## V2O5 (P21/c)
GGA-PBEsol results
atomic volume: 13.9 Å³/atom
experiment: V2O5 (Pmmn): volume 12.80 Å³/atom (292 K, diffraction)

## GaScAu2S4 (P-3m1)
GGA-PBE results
atomic volume: 22.0 Å³/atom

## fluorite-type CoSi2
PET-OMat-S (machine-learned potential) results
atomic volume: 12.8 Å³/atom
experiment: volume 12.87 Å³/atom (diffraction)

## B2 NiAl
SCAN results
atomic volume: 11.5 Å³/atom
experiment: volume 11.96 Å³/atom (diffraction)

## gamma-WO3, (100) biaxial strain, ε = -1.2%
GGA-PBEsol results
atomic volume: 13.5 Å³/atom
experiment: unstrained WO3 (P21/c): volume 13.22 Å³/atom (diffraction)

## TiTaC2 (P-6m2), at 3 GPa
GGA-PBE results
atomic volume: 10.6 Å³/atom

## ZnCdTe2 (Cm)
bond-order (force field) results
atomic volume: 30.6 Å³/atom

## Ge2SbGaTe5 (P3m1), (0001) biaxial strain, ε = +2%
rev-vdW-DF2 results
atomic volume: 28.8 Å³/atom